Calculated properties

compound & symmetry & experiment & method & volume [Å^3/atom] \\
\hline
Pt$_{2}$Ge & Fm-3m & - & r2SCAN & 16.5 \\
Li2MoO4 & R-3 & volume 13.49 Å³/atom (150 K, diffraction) & r2SCAN & 13.4 \\
CoAlO$_{3}$ & R-3 & - & r2SCAN+U & 8.5 \\
Ag2BrCl & P4/mmm & - & r2SCAN+rVV10 & 22.2 \\
ScHf10N12 & R3m & - & r2SCAN & 11.8 \\
ThRu2 & Fd-3m & volume 18.67 Å³/atom (diffraction) & r2SCAN & 18.6 \\
Ir$_{2}$Si & Fm-3m & - & r2SCAN & 14.7 \\
alpha-Sr$_{3}$(PO$_{4}$)$_{2}$ & R-3m & volume 12.69 Å³/atom (diffraction) & r2SCAN & 12.8 \\